Calculations on cobalt phosphosulphide in Pmn2$_1$ with r²SCAN yield a crystal density of 5.02 g/cm^3, a formation energy ΔE$_{cp}$ relative to the most competing phases of -90 meV/atom and an atomisation energy per atom of 4.30 eV/atom. Measurements on CoPS (pyrite-type derivative, tetragonal) find a density of 5.08 g/cm³ (298 K, X-ray density). Calculations on Sm$_3$Tl$_5$ in Cmcm with GGA-PBEsol yield an energy to promote an f electron to empty band states (Hubbard-I limit) of 5.8 eV. Calculations on ZrMn4As2 in P42/mnm with GGA-PBEsol yield a crystal density of 8.29 g/cm^3 and a total DOS at the Fermi energy of 0.70 per eV per atom. With r²SCAN, we obtain for AuIrF$_8$ in C2 a largest atomic magnetic moment of 0.85 μ_B, a saturation magnetization of 0.00 T and a ferromagnetic stabilization energy relative to the lowest competing magnetic order of -1 meV per magnetic atom. Calculations on Ho$_6$Hf$_2$N$_7$ in Fm-3m with r²SCAN yield a mean atomic volume of 14.4 Å^3/atom. Calculations on olivine FePO4 in Pnma with r2SCAN+U yield a largest atomic magnetic moment of 3.96 μ_B, a saturation magnetization of 0.00 T and a ferromagnetic stabilization energy relative to the lowest competing magnetic order of -31 meV per magnetic atom. In experiments on it, the ordered moment is 4.15 μB (for Fe, at 2 K, by neutron diffraction, on a powder). With GGA-PBE, we obtain for SrRu6As4 in P-6m2 a K$_0$ of 184 GPa. With GGA-PBE, we obtain for orthorhombic lanthanum gallium oxide a crystal density of 6.97 g/cm^3, a formation energy ΔE$_{cp}$ relative to the most competing phases of 33 meV/atom and an atomisation energy per atom of 5.89 eV/atom. As measured, LaGaO3 (Pnma) has a density of 7.208 g/cm³ (perovskite, from unit-cell volume).